We ran PET-MAD-S 1.6+D3(BJ) (machine-learned potential) on PbFCl-type BiOBr and found that its volume is 21 Å³/atom. In experiments on BiOBr (P4/nmm), the volume is 20.64 Å³/atom (diffraction).
We ran Tersoff (force field) on 2H-SiC (P6$_3$mc) (ε_[1$\bar{1}$00] = +1.2%, uniaxial) and found that its volume is 10 Å³/atom. As measured, unstrained SiC (P63mc) has a volume of 10.34 Å³/atom (diffraction).
We ran HSE06+D3(BJ) on TiPt$_2$S$_2$Se$_4$ (C2/m) (remark: without LO-TO splitting) and found that its top optical phonon is 342 cm-1.
When MnFe7 (Fm-3m) is calculated with WC, the net moment is 2.7 μB/atom.
When TiRu$_5$ (Cmmm) is calculated with PBEsol, the lowest optical phonon at the zone centre (negative if imaginary) is 111.2 cm⁻¹.
We ran PBEsol on CdCo3Ge2 (P6/mmm) (remark: without LO-TO splitting) and found that its top optical phonon is 320 cm-1.
When Ba$_2$NiPt$_2$ (P$\bar{3}$m1) is calculated with PET-OMat-S (machine-learned potential), the energy of mixing from Ba2Ni3 and Ba2Pt3 in the P-3m1 structure is -46.36 meV/atom.
We ran PBEsol on TaAu (Pmma) and found that its energy of formation is -0.1 eV/atom.